DFT results

* skutterudite IrAs3: RPBE elastic constant C33 240 GPa, elastic constant C44 78.0 GPa, elastic constant C66 78.0 GPa
* Na2Be4(B2O5)(BO3)2 [P1, #1]: LAK volume 9.6 Å³/atom
* Tl2Hg3Te4 [C2/c], on the r2SCAN+rVV10 structure: HISS computed least direct gap 1.57 eV; vs measured: optical gap 0.9 eV (at an unstated temperature)
* wolframite-type MgWO4: HSE06 energy of formation -2.45 eV/atom; vs measured: formation enthalpy -1518.3 kJ/mol (298 K, drop solution calorimetry)
* farringtonite Mg3(PO4)2: SCAN computed band gap 5.90 eV
* CsBiGeS4 [P2_1/c, #14], geometry: r2SCAN-rVV10: LC-ωPBE computed band gap 7.00 eV; vs measured: CsBiGeS4 (monoclinic): band gap 2.28 eV
* ThSi2-type USi2: SCAN energy of formation -0.18 eV/atom; vs measured: formation enthalpy -128.1 kJ/mol (tellurium reaction calorimetry)
* cubic Co3O4: r2SCAN+D4 (remark: in its own antiferromagnetic order) net moment 0.00 μB/atom
* EuZnGeS4 [Fddd, #70]: revPBE+D3 (remark: in its own antiferromagnetic order) net moment 0.00 μB/atom
* monoclinic GaTe: BLYP (remark: it relaxed far from the starting structure) highest phonon at Γ with LO-TO splitting 252 cm⁻¹
* full-Heusler Ru2TiGe: B3LYP energy of formation -0.86 eV/atom
* cubic CsSnCl3: r2SCAN+rVV10 lattice constant a 5.521 Å; vs measured: a = 5.589 Å (powder XRD)
* Pb7O4(BO3)Br3 [C2/c]: PBE (remark: it relaxed far from the starting structure) lattice constant a 16.930 Å, lattice constant b 9.060 Å, lattice constant c 22.043 Å, cell angle β 97.95 degrees
* K3B6O10Cl [R3m, #160]: r2SCANh computed band gap 6.89 eV
* Sn2P2S6 [Pc]: PBEsol volume 22.2 Å³/atom; vs measured: volume 22.86 Å³/atom (diffraction)
* Na2O2 [P-62m]: r2SCAN energy of formation -1.19 eV/atom; vs measured: formation enthalpy -513.2 kJ/mol (hexagonal, 298 K)
* K2Zn(CN)4 [Fd-3m]: PBE0 bulk modulus 17 GPa
* BeAl6O10 [P21/c]: revTPSS lattice constant a 8.963 Å, lattice constant b 13.879 Å, lattice constant c 9.594 Å, cell angle β 90.03 degrees
* α-MoSi2 [I4/mmm, #139]: PBEsol bulk modulus 221 GPa; vs measured: bulk modulus 188.7 GPa (tetragonal, 298 K, sample density 5.966 g/cm3, about 95% dense)
* Ru2VGe [Fm-3m, #225]: vdW-DF3-opt2 spin moment of V 0.88 μB
* KIn(TeO3)2 [Pnma, #62]: AM05 volume 16.8 Å³/atom; vs measured: volume 16.01 Å³/atom (298 K, diffraction)
* wolframite-type MnMoO4: r2SCAN+D4 energy of formation -2.21 eV/atom; vs measured: MnMoO4 (C2/m): formation enthalpy -1190 kJ/mol, or -2.06 eV/atom (298 K, thermochemical tables)
* tetragonal CsAuCl3 perovskite, geometry: r2SCAN-rVV10: DD-r2SCANH with spin-orbit coupling computed least direct gap 0.97 eV
* chalcopyrite CuAlS2 [I-42d]: BLYP elastic constant C33 102 GPa, elastic constant C44 49.0 GPa, elastic constant C66 47.5 GPa
* 2H-SnS2 [P-3m1, #164]: r2SCAN0 lattice constant a 3.651 Å, lattice constant c 6.299 Å; vs measured: a = 3.649 Å (powder X-ray diffraction)
* SrHI3O9 [P2_1/c, #14]: RPBE (remark: it relaxed far from the starting structure) computed band gap 3.38 eV
* CeCo3B2 [P6/mmm, #191]: optB86b-vdW volume 10.9 Å³/atom; vs measured: volume 11.23 Å³/atom (diffraction)
* La4Cu6MnS10 [P-1]: PBE0 volume 19.5 Å³/atom; vs measured: volume 19.36 Å³/atom (diffraction)
* B2 RuAl: r2SCAN energy of formation -0.72 eV/atom; vs measured: formation enthalpy -124.1 kJ/mol (powder, direct synthesis calorimetry)
* TmNi2B2C [I4/mmm, #139]: B3LYP lattice constant a 3.537 Å, lattice constant c 10.310 Å; vs measured: a = 3.494, c = 10.613 Å (298 K)
* Cs2Hg3S4 [Ibam, #72]: revPBE+D3 energy of formation -0.63 eV/atom
* BaIn2O4 [P2_1/c, #14]: HSE06 lattice constant a 10.414 Å, lattice constant b 5.843 Å, lattice constant c 14.478 Å, cell angle β 110.36 degrees